Computed values

* Cd$_2$BiNTe$_6$ (P31m): DFT (PBE) theoretical density 7.039 g/cc, mean NN distance 2.677 angstrom, unit-cell parameter a 7.158 angstrom, c 6.450 angstrom, mean bond length between the N site and its 3 nearest neighbours 2.256 angstrom
* Sn$_3$TiS$_4$Se$_4$ (P3m1): PBE+D3(BJ) (remark: doubtful: differences from other cells or methods may come from unequal k-meshes, smearings or other settings; without LO-TO splitting) highest phonon wavenumber at q = 0 (without LO–TO splitting) 332 1/cm
* SnGeTe2 (Cm): HSE03 (remark: doubtful: the step to a band edge, which was taken from another method's bands, may not hold here) calculated min. direct gap 0.425 eV
* Al2B4N5P (Cm), at 1.5 GPa: r²SCAN+rVV10 unit-cell parameter a 14.51 angstrom, cell parameter along the b axis 2.574 angstrom, c 8.125 angstrom, theoretical density 2.380 g/cc, mean NN distance 1.542 angstrom, minimum distance from Al to its nearest neighbors 1.736 angstrom
* Fe$_2$PtNi (Pmmm), biaxial ε$_∥$ = -1.6%, (010) plane: DFT (PBEsol) d$_{max}$ from Pt to its first coordination shell 2.613 angstrom, ε$_⊥$ (normal to the (010) plane) 1.676 %
* Al$_4$PAs$_3$ (R3m): r2SCAN meta-GGA hole effective mass (harmonic mean over directions) 0.288 m0
* Al4P3As (Cm): GFN1-xTB (tight binding) bulk elastic modulus 70 GPa
* TaSnSe$_4$, 2D sheet: r2SCAN meta-GGA formation energy from the elements -0.62 eV atom⁻¹
* Ba2LaPO6 (Fm-3m): DFT (PBEsol) electron band mass 0.52 m0
* MnCoAgSn (F$\bar{4}$3m), -0.8% [111] uniaxial strain: WC magnetization M 1.04 μ_B/atom
* ScInGaN$_3$ (Cm): PBE0 calculated min. direct gap 3.231 eV
* Fe$_3$Co$_2$Mn (P$\bar{3}$m1): optB86b-vdW calculated electronic band gap 0.00 eV
* InSbSe2Te (R3m), +2% biaxial strain in the (0001) plane: GW (G₀W₀@PBE) (remark: doubtful: the step to a band edge, which was taken from another method's bands, may not hold here) calculated min. direct gap 0.532 eV
* WNbVSi$_6$ (P2), -1.6% [001] uniaxial strain: DFT (PBE) unit-cell parameter a 4.663 angstrom, cell parameter along the b axis 6.509 angstrom, c 4.614 angstrom, theoretical density 6.735 g/cc, mean NN distance 2.519 angstrom, minimum distance from Nb to its nearest neighbors 2.584 angstrom
* AsVSe2Te2 (P2/m): DFT-LDA magnetization M 0.00 μ_B/atom
* CoCu$_5$Sn$_6$ (R$\bar{3}$), +3% biaxial strain in (0001), no Poisson relaxation: SevenNet-l3i5 (machine-learned potential) E$_{strain}$ 16.98 meV per atom, average in-plane stress (tensile positive) 4.511 GPa
* BaNbMnSb$_2$ (I$\bar{4}$m2), at the lattice parameters of BaNbMnAs$_2$: DFT (PBEsol) average DOS within approximately ±0.2 eV of the Fermi level 0.531 states/eV per atom, electron spin polarization in an energy window around E$_F$ -23.61 %, largest on-site spin moment 2.451 Bohr magnetons
* Pd$_3$NiGeSi$_3$ (Pm): DFT (PBEsol) atomic volume 14.2 Å^3/atom
* Y$_6$GaAlN$_8$ (P3m1): DFT (PBEsol) calculated electronic band gap 1.10 eV
* Sc2PbS4 (Pnma), +1% uniaxial strain along [001]: mBJ calculated electronic band gap 2.21 eV
* Rb$_2$CaH$_2$Cl$_2$ (P4/mmm): r²SCAN+rVV10 (remark: doubtful) hole effective mass (harmonic mean over directions) 2.098 m0
* Si$_3$GeSn$_2$ (P3m1): PET-OMat-S (machine-learned potential) atomic volume 25.5 Å^3/atom
* KLaHf$_2$O$_6$ (Amm2): DFT (PBEsol) unit-cell parameter a 8.261 angstrom, cell parameter along the b axis 5.771 angstrom, c 5.802 angstrom, theoretical density 7.576 g/cc, mean NN distance 2.183 angstrom
* BiP (R3m): r2SCAN meta-GGA atomic volume 26.1 Å^3/atom
* fluorite-type CoSi2 (Fm-3m): r²SCAN+rVV10 atomic volume 12.5 Å^3/atom [lab value: volume = 12.87 Å³/atom (diffraction)]
* TiNbAlC (P$\bar{3}$m1): DFT-LDA calculated electronic band gap 0.00 eV
* Na$_2$TaNbO$_6$ (P4/mmm): HSE06@PBE calculated min. direct gap 3.924 eV
* TaCu (Pm-3m): PET-OMAD-S (machine-learned potential) single-crystal elastic constant C11 154.1 GPa, single-crystal elastic constant C12 205.9 GPa, single-crystal elastic constant C44 61.84 GPa
* potassium tetrafluorogallate (I$\bar{4}$m2): revPBE formation energy from the elements -2.55 eV atom⁻¹
* YCo$_3$ (R$\bar{3}$m), -2.4% biaxial strain in (0001), no Poisson relaxation: DFT (PBEsol) average DOS within approximately ±0.4 eV of the Fermi level 1.345 states/eV per atom, electron spin polarization in an energy window around E$_F$ -46.18 %, largest on-site spin moment 1.291 Bohr magnetons, average in-plane stress (tensile positive) -8.620 GPa [lab value: unstrained YCo3 (R-3m): ordered moment = 0.65 μB (for Co, 50 K, neutron powder diffraction)]
* PdLi$_3$ (Pm$\bar{3}$m): MACE-MPA-0 (machine-learned potential) lowest q = 0 optical phonon frequency ν$_{opt}$ (minus sign if imaginary) 183.2 1/cm
* RuPt$_2$Te$_6$ (C2/m): DFT (PBE) formation energy from the elements -0.31 eV atom⁻¹